DFT results

[HSE06@PBE] Zn₂GeSiN₄ in No. 7, biaxially strained by -0.5% in the (100) plane: calculated minimum direct band gap = 3.902 eV
[LDA] WReS₄ in No. 187, 1 GPa: net magnetic moment μ = 0.0 μ_B/atom
[PBEsol] In₂SbCl in No. 31, +2% uniaxial deformation along [010]: strain energy per atom = 1.384 meV per atom, uniaxial stress (tension positive) = 0.767 GPa
[PBE] Li3Bi in P63/mmc: bulk elastic modulus = 26 GPa
[SevenNet-l3i5 (machine-learned potential)] GaAl3Se6 in R-3: C44 = 14.09 GPa, polycrystalline Poisson's ratio ν (Hill average) = 0.313, speed of sound (longitudinal, polycrystalline) = 4.155 km s⁻¹, transverse acoustic velocity vT in polycrystalline form = 2.167 km s⁻¹, Debye temperature from elastic constants = 256.9 K
[EAM (force field)] CoPd₃ in No. 123: cell volume per atom = 14 Å3/atom
[r²SCAN] perovskite calcium manganite in No. 62, collinear AFM, moments changing sign from one (010) plane to the next: net magnetic moment μ = 0.0 μ_B/atom
[r²SCAN] Sn₂Si₃ in No. 8, biaxially strained by +2% in the (001) plane: cell volume per atom = 26 Å3/atom
[PBEsol] Pt₃PdGe₂Si₂ in No. 6, under uniaxial strain of +1.6% in the [100] direction, other dimensions fixed: near-Fermi-level density of states (DOS, window half-width ≈ 0.2 eV) = 0.250 states/eV per atom, strain energy per atom = 2.857 meV per atom, uniaxial stress (tension positive) = 3.803 GPa
[PET-MAD-S 1.6 (machine-learned potential)] Hf₂Ti₂AlN₃ in No. 164, biaxially strained by +0.75% in the (0001) plane: cell volume per atom = 13 Å3/atom
[PBE+U] Li6MnV2F18 in P1: maximum spin magnetic moment on a single atom = 2.970 Bohr magnetons
[HSE06@PBE] Sb₂Se₂Te, free-standing 2D crystal, ε_biax = +3% in plane: calculated band gap Eg = 1.0 eV
[PBEsol] high tridymite (silica), biaxially strained by -2.4% in the (0001) plane: ε⊥ (normal to the (0001) plane) = 1.865 %
[PBE] SbIn₂As₃ in No. 187: cell volume per atom = 25 Å3/atom
[PBE] Zr₂Ni₂ZnGe in No. 38: formation energy = -0.5 eV per atom
[HSE06] In₂PAs in No. 115: calculated band gap Eg = 0.7 eV
[MS2] HfNbSe₄, free-standing 2D crystal: calculated band gap Eg = 0.0 eV
[PBE] Au₄Li in No. 166: calculated band gap Eg = 0.0 eV
[r2SCAN+rVV10] Al₃B₅N₈ in No. 6: calculated minimum direct band gap = 2.571 eV
[PBEsol] Ga4P2AsSb in I-4, -0.8% biaxial strain in the (110) plane: calculated band gap Eg = 0.7 eV
[LDA] NiCo₅Pd₂ in No. 156, (0001) in-plane biaxial strain of +3%, no out-of-plane cell relaxation: calculated band gap Eg = 0.0 eV
[PBE] AuAlO₂ in No. 123 (remark: doubtful: it includes the strain energy of another functional's geometry): formation energy = -1.1 eV per atom
[PBEsol] Al₃PAsSb in No. 44 (remark: doubtful): static εr = 12
[PBEsol] CoNiSe₂ in No. 164, biaxially strained by +1% in the (0001) plane: near-Fermi-level density of states (DOS, window half-width ≈ 0.2 eV) = 0.844 states/eV per atom, average Fermi velocity = 3.308 10⁵ m/s, strain energy per atom = 1.795 meV per atom, avg. in-plane stress (+ = tension) = 2.228 GPa
[PBEsol] Mn₂InB₂ in No. 65, under +5.4% shear between [001] and [100] (remark: doubtful): longest In bond length in the first coordination shell = 2.892 Å
[PBEsol] Pb₂SeTe in No. 166, 2 GPa: cell volume per atom = 30 Å3/atom
[PBE] TaV₃O₈ in No. 65: maximum spin magnetic moment on a single atom = 1.338 Bohr magnetons
[optB88-vdW] Pt₄Mn₃Al in No. 229, keeping the Ni₄Mn₃Al lattice: calculated band gap Eg = 0.0 eV
[r2SCAN+rVV10] Nb2O5 in Pmmn (remark: doubtful: it includes the strain energy of another functional's geometry): ΔE (vs. I4/mmm phase) = -186.8 meV per atom
[PBE] TaZn₂ in No. 227: cell volume per atom = 15 Å3/atom
[r²SCAN] AgY in Pm-3m: cell volume per atom = 24 Å3/atom [experimental value: volume 23.52 Å³/atom (diffraction)]
[PBEsol] CdZnF₄ in No. 65: VRH shear modulus G = 26.63 GPa, modulus of elasticity (Hill average) = 73.37 GPa, polycrystalline Poisson's ratio ν (Hill average) = 0.378, speed of sound (longitudinal, polycrystalline) = 5.092 km s⁻¹, transverse acoustic velocity vT in polycrystalline form = 2.258 km s⁻¹